Simulation summary

- VO2 (F-43m): r²SCAN+U volume 23.0 Å³ per atom; vs experiment: VO2 (P21/c): volume 9.84 Å³/atom (diffraction)
- tetragonal gallium(I) fluoride (GaF) (P4/nmm, No. 129): r²SCAN+U volume 16.1 Å³ per atom
- marcasite-type ruthenium dinitride: DFT (r2SCAN) volume 9.0 Å³ per atom
- rhombohedral Cr2ReC (R-3m, No. 166): DFT (r2SCAN) volume 10.9 Å³ per atom
- orthorhombic BaPbSn (Pnma, No. 62): r²SCAN+rVV10 volume 36.7 Å³ per atom
- trigonal Al2Mo4O9 (P321, No. 150): r²SCAN+U volume 10.7 Å³ per atom
- rhombohedral Cr4Si (R-3m, No. 166): DFT (r2SCAN) volume 11.8 Å³ per atom
- monoclinic CuFeScO4 (P2/m, No. 10): r²SCAN+U volume 11.3 Å³ per atom
- trigonal SrAg2Bi4 (P-3m1, No. 164): DFT (r2SCAN) volume 33.2 Å³ per atom
- orthorhombic NiIn2GeO6 (C222_1, No. 20): r²SCAN+U volume 12.0 Å³ per atom
- hexagonal MnNiAs (P6_3mc, No. 186): DFT (r2SCAN) volume 14.2 Å³ per atom
- monoclinic BiCu3SnS4 (Pm, No. 6): r²SCAN+rVV10 volume 20.7 Å³ per atom
- tetragonal Sc3MgSi (P4/nmm, No. 129): DFT (r2SCAN) volume 21.5 Å³ per atom
- monoclinic Li3NiPd12B2 (Cm, No. 8): DFT (r2SCAN) volume 14.0 Å³ per atom
- monoclinic Ag3NiNbO5 (P2/c, No. 13): r²SCAN+U volume 13.7 Å³ per atom
- Fe2SeS2 (C2/m): r²SCAN+rVV10 volume 19.2 Å³ per atom